At the HSE06 hybrid DFT level, ordered Mg<sub>2.5</sub>Zn<sub>0.5</sub>N<sub>2</sub> (Pmmn, orthorhombic) shows a computed minimum direct energy gap of 2.14 eV, a mass density of 3.33 g/cm³ and a signed distance to the hull of all other phases (positive above) of 101 meV per atom.
According to r2SCAN meta-GGA, the V<sub>6</sub>Mo<sub>5</sub>Ir (112) surface (Immm, orthorhombic) has an E<sub>surf</sub> of 3.26 J m⁻².
According to r2SCAN meta-GGA, Zr<sub>3</sub>Zn<sub>3</sub>C (Fd-3m, cubic) has a magnetic moment of 0.00 μ_B/atom.
At the r2SCAN+rVV10 level, AgInS2 (Pna21) shows a volume per atom of 24.3 A^3/atom. In experiments on it, the volume is 24.22 Å³/atom (diffraction).
At the r2SCAN meta-GGA level, schafarzikite-type MgSb<sub>2</sub>O<sub>4</sub> shows a volume per atom of 15.4 A^3/atom.
According to r2SCAN meta-GGA, the Mn5Si3-type pentaniobium trisilicide (0001) surface has an E<sub>surf</sub> of 2.03 J m⁻².
According to r2SCAN+rVV10, α-alumina (R-3c, rhombohedral) has a formation energy per atom of -3.37 eV/atom. As measured, Al2O3 (R-3c) has a formation enthalpy of -1669.8 kJ/mol, or -3.4613 eV/atom (α, 298 K).
According to HSE06 hybrid DFT, Ba<sub>3</sub>Nb<sub>4</sub>O<sub>12</sub> (Im-3m, cubic) has a formation energy per atom of -2.92 eV/atom.
At the HSE06 hybrid DFT level, Gd<sub>3</sub>CuO<sub>6</sub> (P-1, triclinic) (temperature: 300) shows a four-phonon scattering fraction for heat-carrying phonons at room temperature (BTE, HSE06) of 14.3 % and a phonon mean free path at 50% cumulative lattice thermal conductivity at room temperature (BTE, HSE06) of 23.3 nm.
According to the Boltzmann equation for a metal (r2SCAN, scaled by Ziman's formula, with PBEsol's spin-orbit correction), TaNbSe (P4/nmm, tetragonal) has a phonon-limited electrical resistivity at 77 K from the Ziman formula of 17.35 μΩ cm.
According to r2SCAN+U, α-NiMoO4 (C2/m) has a mass density of 4.92 g/cm³ and a signed distance to the hull of all other phases (positive above) of -61 meV per atom.
At the r2SCAN meta-GGA level, HfCo<sub>3</sub>B<sub>2</sub> (P6/mmm, hexagonal) shows a magnetic moment of 0.00 μ_B/atom.
According to r2SCAN meta-GGA, La2Co2Cl (P-6m2) (remark: the magnetic order is undecided) has a magnetic moment of 0.51 μ_B/atom.
At the r2SCAN+rVV10 level, Cd3Ti2O7 (Cmc21) shows a formation energy per atom of -2.36 eV/atom.
At the r2SCAN meta-GGA level, the AcHg<sub>6</sub> (112) surface (P4/mmm, tetragonal) shows an E<sub>surf</sub> of 0.47 J m⁻².
At the linear response in r2SCAN level, Sc2Ni12P7 (P-6) shows an electron-phonon coupling constant λ of 0.37.